Calculations on Ta$_{5}$Ge$_{3}$ (I4/mcm) (+1.5% equibiaxial strain in (001)) with PBE yield a volume of 17.1 Å³ per atom.

With PET-OMat-S (machine-learned potential), we obtain for NiPtGeSi (Pm) (5 GPa) a volume of 14.1 Å³ per atom.

Calculations on TiGeO$_{4}$ (Cmmm) (+1% equibiaxial strain in (010)) with PBE yield a volume of 10.5 Å³ per atom.

With vdW-DF, we obtain for Zn$_{2}$HgCdS$_{4}$ (Cm) a volume of 25.0 Å³ per atom.

With revPBE, we obtain for ZnCo (P$\bar{6}$m2) (+2.25% equibiaxial strain in (0001)) a volume of 12.8 Å³ per atom.

Calculations on Co (Cmcm) with LDA yield a volume of 10.4 Å³ per atom. Experimentally, Co (Fm-3m) has a volume of 11.13 Å³/atom (diffraction).

Calculations on InBAsSb (R3m) with PET-OMAD-S (machine-learned potential) yield a volume of 22.8 Å³ per atom.

With LDA, we obtain for AgCuCoSn (F-43m) a volume of 14.2 Å³ per atom.

With PET-OMat-S (machine-learned potential), we obtain for IrRu (Cmmm) a volume of 14.7 Å³ per atom.

With PBE, we obtain for Zr$_{4}$Ta$_{2}$CN$_{5}$ (P3m1) a volume of 12.2 Å³ per atom.

With r2SCAN, we obtain for HgCaOS (P6$_{3}$mc) a volume of 19.9 Å³ per atom.

With PBEsol, we obtain for FeTiSr$_{2}$O$_{6}$ (Fm$\bar{3}$m) (+3% uniaxial deformation along [110]) (remark: doubtful) a volume of 11.2 Å³ per atom.

With PW91, we obtain for ordered ZnSe$_{0.5}$Te$_{0.5}$ (P3m1) (2 GPa) a volume of 25.4 Å³ per atom.

Calculations on WTaN$_{2}$ (P3m1) with vdW-DF-C09 yield a volume of 12.3 Å³ per atom.

Calculations on Pd$_{2}$Co$_{2}$SiGe (Pm) with PBE yield a volume of 13.2 Å³ per atom.

With PBEsol, we obtain for W2MoSi6 (Fmmm) (-1.5% uniaxial strain along [001]) a volume of 13.2 Å³ per atom.